We ran SevenNet-0 (machine-learned potential) on W2NbC3 (space group P-3m1) (remark: doubtful: it relaxed to a cell whose proportions differ from the given one's by over 8%; without LO-TO splitting) and found that its highest phonon wavenumber at q = 0 (without LO–TO splitting) is 587 1/cm.

When H6LuO6Y (space group P-6) is calculated with MACE-MPA-0 (machine-learned potential) (remark: without LO-TO splitting), the highest phonon wavenumber at q = 0 (without LO–TO splitting) is 3684 1/cm.

When Au2In3Sb (space group R3m) ((0001) plane strained biaxially by +1%) is calculated with GGA-PBE (remark: doubtful), the total energy per atom referenced to zero strain is 1.388 meV per atom.

When Ge2InSbTe5 (space group P3m1) is calculated with LDA, the density of states within about 0.2 eV of the Fermi energy is 0.343 states/eV per atom.

In experiments on As (R-3m), the Debye temperature is 285 K (approximate value). We ran MACE-MPA-0 (machine-learned potential) on sc arsenic and found that its longitudinal sound velocity vl (polycrystalline) is 4.806 km/s, its isotropic aggregate VS is 2.661 km/s and its Debye characteristic temperature from elastic data is 323.9 K.

Experimentally, Mg3As2 (cubic, Ia-3) has a band gap of 2.6 eV. When beta-Mg3As2 (space group P-3m1) is calculated with LDA (VWN), the theoretical VBM–CBM gap is 0.82 eV.

We ran LDA on Ca2MoO6Ti (space group Fm-3m) and found that its density of states within about 0.2 eV of the Fermi energy is 0.326 states/eV per atom.

When GeO8SiSn2 (space group P-4m2) is calculated with GGA-PBEsol, the me* is 0.38 m_e.

We ran GGA-PBEsol on AlTc2 (space group I4/mmm) (under uniaxial strain of -2.25% in the [001] direction) and found that its theoretical VBM–CBM gap is 0.00 eV.

When BaO6Ru2Sr (space group P4/mmm) (+2% [110] uniaxial strain, lateral dimensions fixed) is calculated with SevenNet-0 (machine-learned potential), the total energy per atom referenced to zero strain is 3.319 meV per atom and the longitudinal stress in uniaxial tension (+) or compression (−) is 4.038 GPa.

When ordered Hf0.5Zr0.5N (space group Pmmn) is calculated with r²SCAN, the volume is 11.8 A^3/atom.

We ran GGA-PBEsol on BaFe2HfO6 (space group R32) and found that its formation energy per atom is -2.13 eV atom⁻¹.

When AlGa2InO6 (space group Cm) (under uniaxial strain of -1% in the [100] direction) is calculated with GGA-PBE, the me* is 0.25 m_e.

When BaPd2Bi2 (space group P4/mmm) is calculated with LAK, the volume is 30.2 A^3/atom.

We ran GGA-PBE on ordered Sn0.2Ge0.8 (space group R3m) and found that its lowest optical phonon frequency at Γ (imaginary shown as negative) is 34.84 1/cm.

When Ge7Si5 (space group Cm) (applied [001]–[010] shear of +3%) is calculated with GGA-PBEsol, the average distance from each atom to its closest neighbor is 2.389 Å, the d_min(Ge–first shell) is 2.392 Å and the longest Ge–X distance (X = first-shell neighbor) is 2.466 Å.

We ran GGA-PBE on Hg2O7Ru2 (space group Fd-3m) and found that its theoretical VBM–CBM gap is 0.00 eV.

When RuO4 (space group C2/c) (+0.75% biaxial strain in the (100) plane) is calculated with rev-vdW-DF2, the volume is 15.5 A^3/atom.

When O5SbTa (space group Pm) is calculated with GGA-PBE, the theoretical minimum direct band gap is 1.726 eV.

We ran GGA-PBEsol on GeNbO6Si (space group P2) and found that its volume is 17.2 A^3/atom.

We ran PET-OMAD-S (machine-learned potential) on caesium azide (space group P4/mmm) and found that its volume is 21.9 A^3/atom.

We ran GGA-PBEsol on AlAs4GaIn2 (space group Pmm2) ((010) plane strained biaxially by +1.2%) and found that its longest Ga–X distance (X = first-shell neighbor) is 2.502 Å and its perpendicular strain ε⊥ along the (010) normal is -0.754 %.

When ordered GaP0.5As0.5 (space group Pmn21) ((001) plane strained biaxially by -2%) is calculated with GGA-PBEsol, the harmonic mean of the directional hole effective masses is 0.154 m_e, the total energy per atom referenced to zero strain is 7.147 meV per atom and the half-trace of the in-plane stress tensor (compression negative) is -2.744 GPa.

When GdOBr (space group P4/nmm) (-3% biaxial strain in the (001) plane, other dimensions held) is calculated with SevenNet-l3i5+D3(BJ) (machine-learned potential), the lowest optical phonon frequency at Γ (imaginary shown as negative) is 87.04 1/cm.

In experiments on MgZnO2 (alloy, P63mc), the band gap is 4.5 eV (film). We ran GLLB-SC on MgZnO2 (space group R3m) (+1.6% biaxial strain in the (0001) plane, other dimensions held) and found that its theoretical minimum direct band gap is 3.776 eV.

When TaCrC2 (space group R-3m) is calculated with SevenNet-l3i5 (machine-learned potential), the formation energy per atom is -0.23 eV atom⁻¹.

We ran AM05 on MoN4Nb2Ti (space group P-3m1) ((0001) plane strained biaxially by -1.5%) and found that its density of states within about 0.2 eV of the Fermi energy is 0.369 states/eV per atom.

When IMg2P (space group R3m) (keeping the Mg2PBr lattice) is calculated with PBE+D3(BJ), the average distance from each atom to its closest neighbor is 2.494 Å and the average nearest-neighbor distance at the 3-coordinate I site is 2.831 Å.

We ran GGA-PBEsol on CN3Nb3Zr (space group Pm) ((001) plane strained biaxially by -2.4%) and found that its density of states within about 0.2 eV of the Fermi energy is 0.331 states/eV per atom, its total energy per atom referenced to zero strain is 27.55 meV per atom and its half-trace of the in-plane stress tensor (compression negative) is -17.42 GPa.

We ran r²SCAN on löllingite-type ruthenium diarsenide and found that its bulk elastic modulus is 164 GPa.

When CSi7 (space group Cm) is calculated with GGA-PBEsol, the average nearest-neighbor distance at the 4-coordinate C site is 2.006 Å.

When CoRu (space group R-3m) is calculated with r²SCAN, the density of states within about 0.2 eV of the Fermi energy is 1.259 states/eV per atom, the average electron speed at the Fermi level is 4.119 10⁵ m/s, the spin polarization near EF is -13.58 % and the highest spin moment of any atom is 1.828 μB.